rVV10 predicts that 6R-TaSe2 (-0.5% biaxial strain parallel to (0001)) has a cell volume per atom of 23 Å³ per atom. Experimentally, unstrained TaSe2 (P63/mmc) has a volume of 21.58 Å³/atom (diffraction). r2SCAN meta-GGA predicts that Ag2ZnSiSeTe3 in No. 8 has a cell volume per atom of 28 Å³ per atom.